First-principles data

When monoclinic Co6Rh in C2/m (+0.5% biaxial strain in the (001) plane) is calculated with r2SCAN, the atomic volume is 11.5 Å³/atom.

When rhombohedral CuYO3 in R-3c is calculated with SevenNet-l3i5 (machine-learned potential), the atomic volume is 11.0 Å³/atom.

We ran MACE-MPA-0 (machine-learned potential) on tetragonal Co2CaP2 in I4/mmm and found that its atomic volume is 14.0 Å³/atom.

We ran r2SCAN on monoclinic ordered Si0.5Ge0.25Sn0.25 in P2/m (+1.5% biaxial strain in the (010) plane) and found that its atomic volume is 24.7 Å³/atom.

We ran r2SCAN+D3(BJ) on C5H5BO4 in P21/c (+2.4% biaxial strain in the (001) plane) and found that its atomic volume is 9.8 Å³/atom. When unstrained C5H5BO4 (P21/c) is measured, the volume is 10.04 Å³/atom (100 K, diffraction).

We ran r2SCAN+D4 on monoclinic C4O2Se4 in P21/c (+1.5% biaxial strain in the (010) plane) and found that its atomic volume is 19.6 Å³/atom.

When cubic ordered Mg0.25Hg0.75Te in P-43m is calculated with MACE-MPA-0 (machine-learned potential), the atomic volume is 36.5 Å³/atom.

When monoclinic CdPO2F in P21/m is calculated with HSE06+D3, the atomic volume is 14.3 Å³/atom.